First-principles data

* X2-scandium oxyorthosilicate [C2/c]: r²SCANh calculated band gap 6.08 eV
* Ba2Cu2O3 [C2/m]: HSE06, with r²SCAN's spin-orbit correction calculated bandgap of the photodiode absorber 3.46 eV
* Ca3Zr2O7 [Cmcm]: Meep, on r²SCAN with the gap of HSE06 wire-grid polarisation extinction ratio for 193 nm light 14.8 dB, transmittance of the wire-grid polariser at a wavelength of 193 nm 28 %
* Sc8ZrN6(2-1-13) surface [R-3]: r2SCAN meta-GGA surface energy 1.68 J m-2
* Sr4V4O11 [Pm]: r2SCAN meta-GGA bulk modulus K 140 GPa
* B1 manganese(II) oxide: HSE06 with independent particles Abbe number from the HSE06 band structure 27.4, electronic contribution to the relative permittivity from HSE06 bands at the independent-particle level 4.16, α at 193 nm based on the HSE06 electronic structure 35.15 per μm; vs experiment: electronic permittivity 4.95 (experimental column of Table I)
* SnV4O12 [P-1]: HSE06 hybrid DFT calculated band gap 3.62 eV
* Li2BaMg10 [Fmmm], (010) surface: r2SCAN meta-GGA surface energy 0.71 J m-2
* InHf4N3 [P63/mmc]: r2SCAN meta-GGA bulk modulus K 198 GPa
* YCu3Cr4O12 [Im-3]: r²SCAN+U, quasi-harmonic to first order r2SCAN+U mean linear CTE at room temperature 6.0 ppm/K, average linear CTE (300–1000 K, r2SCAN+U) 7.6 ppm/K, average Grüneisen parameter at room temperature (r2SCAN+U) 1.28, r2SCAN+U thermal pressure coefficient at room temperature 4.04 MPa/K
* ScInS3 [Cmc21], bands: r2scan, direction: fastest, kelvin: 300, field: 100, length: 50: Monte Carlo on r²SCAN's valleys electron drift velocity under an applied field of 100 kV/cm 0.08 10⁷ cm/s, average electron energy at 100 kV/cm 0.048 eV, mean electron velocity over the first 50 nm of travel (E = 100 kV/cm) 0.08 10⁷ cm/s, longitudinal electron mobility (∥ E, Monte Carlo) 9 cm²/Vs
* Ga2AlN3 [Imm2]: HSE06 with spin-orbit coupling spin splitting at the bottom of the conduction band with the HSE06 hybrid functional 0.000 meV, HSE06+SOC band gap 3.78 eV, HSE06 spin-splitting energy ΔE at the VBM 0.000 meV, linear-in-k spin-splitting parameter of the valence band edge from HSE06 0.0033 eV Å, linear spin-splitting coefficient at the conduction band minimum (HSE06) 0.00 eV Å, difference between the minimum direct gap and the fundamental gap (HSE06+SOC) 0.00 eV; vs experiment: Ga2AlN3 (alloy, P63mc): band gap 4.09 eV (film, photoluminescence peak)